PrAlO3 (R-3c, no. 167) by vdW-DF-cx => rigidity modulus μ of the isotropic aggregate 117 GPa, isotropic Young's modulus 294 GPa, Poisson's ratio of a randomly oriented polycrystal 0.254, c11 355 GPa, c12 138 GPa, c13 99.8 GPa
hexagonal WC (P-6m2, no. 187) by PBE0 => Debye temp. 686 K; vs measured: Debye temperature 453 K
CoF2 (P42/mnm) by MS2 => theoretical bandgap energy 2.26 eV
marcasite RuP2 by r2SCAN+D4 => mean atomic volume 14.4 Å³ per atom; vs measured: volume 14.42 Å³/atom (diffraction)